DFT results

compound  symmetry  case  theory  remark  ionization potential (IP) [eV]  expt.
MoSSe  -  V substituting for Mo in a sheet, 1 in 12  DFT (PBE)  doubtful  5.21  -
monoclinic ordered In$_{0.25}$Ga$_{0.75}$P  Cm  (010) surface plane, 3.9 Å thick film  PBE0@PBE  -  6.31  -
rhombohedral ZnYPO  R$\bar{3}$m  (11$\bar{2}$0) surface plane, 3.8 Å thick film  DFT (PBEsol)  -  4.77  -
ZnSe  -  (110) surface plane, 6.0 Å thick film  HSE06@PBE  -  6.36  ionisation energy 6.82 eV ((110) face, photothreshold)
diamond (C)  -  (111) surface plane, 12.3 Å thick hydrogen-passivated film  DFT (PBEsol)  -  3.51  -
greenockite (CdS)  -  (11$\bar{2}$0) surface plane, 6.2 Å thick film  LAK  -  6.42  CdS (P63mc): ionisation energy 7.26 eV (photoemission)
HfSSe  -  neutral Se on the S site in a sheet, calculated in a cell of 36 atoms  SCAN  -  6.10  -
monoclinic AlGa$_{5}$As$_{6}$  Cm  (010) surface plane, 12.2 Å thick film  HSE06@PBE  -  5.35  -
trigonal ordered Sc$_{0.5}$Ga$_{0.5}$N  P3m1  (11$\bar{2}$0) surface plane, 6.7 Å thick film  DFT (PBEsol)  -  4.48  -
orthorhombic BaS$_{2}$  Cmcm  (001) surface plane, 15.0 Å thick film  r2SCAN meta-GGA  -  3.92  -
monoclinic ordered WS$_{1.5}$Se$_{0.5}$  Pm  atomically thin sheet, 2 ML  PBE+D3(BJ)  doubtful  5.19  -
Cs2PdPt2Se4  Fmmm  (110) surface, 5.7 Å film  r2SCAN meta-GGA  doubtful: the cells may differ in a second way, such as a distortion that only some of them made, so their differences needn't come from the stated change  3.47  -
anhydrite (CaSO4)  Cmcm  (100) surface, 7.0 Å film  HSE06@PBE  -  8.77  -
hexagonal TiIn$_{2}$MgN$_{4}$  P$\bar{6}$m2  (11$\bar{2}$0) surface plane, 5.3 Å thick film  DFT (PBE)  -  4.45  -
trigonal SnCdSrH$_{2}$  P3m1  (11$\bar{2}$0) surface plane, 9.5 Å thick film  RPBE  -  3.93  -
rhombohedral ordered GaSe$_{0.5}$S$_{0.5}$  R3m  atomically thin sheet, 3 ML  DFT-LDA  doubtful  6.05  -
TiO$_{2}$-B  -  (100) surface plane, 17.6 Å thick film  DFT-LDA  -  7.78  TiO2 (phase not stated): ionisation energy 7.3 eV
InAs  Pa-3  (001) surface, 11.3 Å film  DFT (PBEsol)  -  4.79  InAs (F-43m): ionisation energy 5.31 eV (photothreshold)
rhombohedral Sc$_{2}$Se$_{2}$Te  R$\bar{3}$m  atomically thin sheet, 2 ML  rev-vdW-DF2  -  5.81  -
trigonal B$_{3}$As$_{2}$Sb  P3m1  (11$\bar{2}$0) surface plane, 3.5 Å thick film  WC  -  5.10  -
InSb  -  (110)-oriented film, thickness ≈ 9 Å, As substituted for the outermost Sb  DFT (PBEsol)  -  4.78  -
NaCl  -  (001)-oriented film, thickness ≈ 14 Å, Ag substituted for the outermost Na  DFT (PBE)  -  5.77  -
hexagonal WSeTe  P6$_{3}$mc  atomically thin sheet, 2 ML  r2SCAN+D3(BJ)  doubtful  5.50  -
orthorhombic BiSeCl  Pnma  (001) surface plane, 11.2 Å thick film  PBE+D4  -  5.92  -
3R-MoSe2  R3m  sheet, 3 layers  HSE06@PBE  doubtful  4.98  -
GaTe  -  atomically thin sheet  PBE+D4  -  5.27  -
monoclinic ZrHf$_{2}$S$_{4}$Se$_{2}$  C2/m  atomically thin sheet, 2 ML  PBE+D3(BJ)  -  5.88  -
orthorhombic WTiAsP  Imm2  (010) surface plane, 6.6 Å thick film  DFT (PBEsol)  -  4.64  -
monoclinic BiSbSeTe$_{2}$  C2/m  atomically thin sheet, 2 ML  r2SCAN+rVV10  -  5.06  -
cubic Rb$_{2}$Se  -  (111) surface plane, 18.4 Å thick film  DFT (PBEsol)  -  3.10  -
tetragonal ordered Sn$_{0.5}$Ge$_{0.5}$O$_{2}$  I4$_{1}$/a  (001) surface plane, 10.7 Å thick film  MS2  -  8.06  -
rhombohedral B$_{2}$CSe  R3m  atomically thin sheet, thickness 1 layer  LAK  doubtful  3.96  -